Computed values

Crystal & Symmetry & Theory & Remark & E_form [eV per atom] & measured \\
\hline
TaNbCo6 & P-6m2 & PW91 & - & -0.2 & - \\
GePb3C3Sn & P3m1 & rev-vdW-DF2 & doubtful: it includes the strain energy of another functional's geometry & 1.2 & - \\
TaNbO5 & Pmm2 & MACE-MPA-0 (machine-learned potential) & doubtful & -2.8 & - \\
B-V2O5 & - & GGA-PBEsol & doubtful: it includes the strain energy of another functional's geometry & -2.2 & V2O5 (Pmmn): formation enthalpy = -373 kcal/mol (298 K) \\
ZrTiO4 & P2_1/c & GGA-PBEsol & - & -3.3 & ZrTiO4 (alloy, Pbcn): formation enthalpy = -2024 kJ/mol (298 K, oxide-melt solution calorimetry) \\
MgZnIn4O8 & F-43m & PW91 & - & -1.8 & - \\
MnPtAl4 & I4/mmm & SevenNet-0 (machine-learned potential) & - & -0.5 & - \\
TaNbP2 & P3m1 & GGA-PBEsol & - & -0.1 & - \\